DFT results

Compound & Space group & System & Theory & Remark & Result & measured \\
\hline
Ni2ZrSi2 & I4/mmm, No. 139 & ε_biax = +2.4% in the (001) plane & hybrid DFT (HSE06) & - & density of states within about 0.2 eV of the Fermi energy 0.342 states/eV per atom; energy relative to the unstrained structure 9.792 meV/atom; mean in-plane stress σ∥ (positive = tensile) 4.685 GPa & - \\
Ba2PbV6O18 & C222 & - & vdW-DF2 & doubtful: it includes the strain energy of another functional's geometry & ΔEf -2.79 eV per atom & - \\
PtNb2 & I4/mcm, No. 140 & ε_biax = -1.6% in the (001) plane & WC & - & theoretical VBM–CBM gap 0.00 eV & unstrained PtNb2 (P42/mnm): band gap 0 eV (a metal, no gap) \\
InAgAu2Cu & P3m1, No. 156 & - & DFT-PBEsol & - & cell volume per atom 18.3 Å³/atom & - \\
Hg3CdSeS2Te & Cm, No. 8 & - & r²SCAN+SOC & - & ΔEf -0.35 eV per atom & - \\
Y2Au2Te & P-6m2 & - & hybrid DFT (HSE06) & - & lowest optical phonon frequency at Γ (imaginary shown as negative) 46.04 cm^-1 & - \\
SnCuBa & P4/nmm, No. 129 & - & DFT (r2SCAN) & - & cell volume per atom 28.9 Å³/atom & - \\
ε-SnCu3 & Pmmn, No. 59 & ε_biax = +0.8% in the (001) plane & DFT (r2SCAN) & - & a-axis lattice constant 4.315 Å; lattice parameter b 5.521 Å; unit-cell parameter c 4.739 Å; volumetric mass density 9.101 g/cm3; mean nearest-neighbor separation 2.612 Å; shortest bond length from Sn to its first coordination sphere 2.712 Å & SnCu3 (Pmmn): a = 4.32, b = 5.49, c = 4.74 Å (diffraction, on the paper's own axes); unstrained SnCu3 (orthorhombic Cu3Ti type, Pmmn): density 8.9 g/cm³ \\
Zn3AgCu2Pd6 & P-1, No. 2 & - & SG4 & - & density of states within about 0.4 eV of the Fermi energy 0.456 states/eV per atom; mixing energy relative to Pd2CuZn and Pd2AgZn in the C2/m structure 4.667 meV/atom & - \\
MgAgCaSi2 & I-4m2, No. 119 & - & DFT (r2SCAN) & - & a-axis lattice constant 4.234 Å; unit-cell parameter c 11.06 Å; volumetric mass density 3.827 g/cm3; mean nearest-neighbor separation 2.630 Å & - \\
IrRuMnNb & F-43m, No. 216 & ε_biax = +0.5% in the (111) plane & DFT (LDA) & - & net magnetic moment μ 1.18 μB per atom & - \\
Mg2Cd4Se5Te & Cm, No. 8 & - & BLYP+D3(BJ) & - & electron effective mass 0.12 m0 & - \\
Ti3Pd5 & P4/mmm & - & DFT (r2SCAN) & - & density of states within about 0.2 eV of the Fermi energy 0.621 states/eV per atom & - \\
Ir2Ru4CrTi & Cmmm, No. 65 & - & rMS-RPBEl & - & ΔEf -0.21 eV per atom & - \\
AlBiO3 & R-3, No. 148 & - & HSE06+D3(BJ) & - & theoretical smallest valence-to-conduction band gap at the same k-point 4.555 eV & - \\
PtHf2Se3STe2 & Cm, No. 8 & - & rVV10 & - & ΔEf -0.82 eV per atom & - \\
CaHOBr & P63mc & on the lattice of SrHOBr & DFT (r2SCAN) & without LO-TO splitting & top zone-centre optical mode 3727 cm^-1 & - \\
Pt2HfSi2 & I4/mmm, No. 139 & - & PET-OMat-S (machine-learned potential) & - & cell volume per atom 16.0 Å³/atom & - \\
TiZrHfSe6 & P312, No. 149 & under 0.5 GPa pressure & r²SCAN+D3(BJ) & - & lowest optical phonon frequency at Γ (imaginary shown as negative) 61.07 cm^-1 & - \\
Ti3C2P & P63/mmc & - & hybrid DFT (HSE06) & - & theoretical VBM–CBM gap 0.00 eV & - \\
V2Nb4CN5 & P3m1, No. 156 & - & PET-OMAD-S (machine-learned potential) & - & B0 304 GPa & - \\
PbK2O3 & Cmc2_1, No. 36 & - & r²SCAN+rVV10+SOC & - & cell volume per atom 18.1 Å³/atom & PbK2O3 (P63/mcm): volume 15.87 Å³/atom (diffraction) \\
Zn4SeS2Te & Pmm2, No. 25 & - & DFT (LDA) & - & G_VRH 18.07 GPa; aggregate Young's modulus Y (VRH) 44.48 GPa; highest Γ-point phonon frequency of the simulation cell 302.5 cm^-1; mixing energy relative to Zn4Se3Te and Zn4S3Te in the Pmm2 structure 4.778 meV/atom; isotropic Poisson ratio (VRH) 0.231 & - \\
In3BP4 & P-4m2 & - & DFT-PBEsol & - & elastic-constant Debye temperature TD 336.9 K & - \\